With HSE12, we obtain for monoclinic YAgSe$_2$ (C2/m, no. 12) (-1% equibiaxial strain in (010)) a theoretical band gap of 2.89 eV.
With rev-vdW-DF2, we obtain for Ge3PbC4 (P-6m2) a lowest optical phonon at the zone centre (negative if imaginary) of -287.0 cm⁻¹.
With PET-OMAD-S (machine-learned potential), we obtain for monoclinic AsB$_3$O$_6$ (C2, no. 5) a volume of 11.0 Å³ per atom.
In experiments on Bi4Te3 (R-3m), the volume is 34.22 Å³/atom (diffraction). With PET-OMAD-S (machine-learned potential), we obtain for pilsenite (Bi4Te3) (R-3m) a volume of 33.6 Å³ per atom.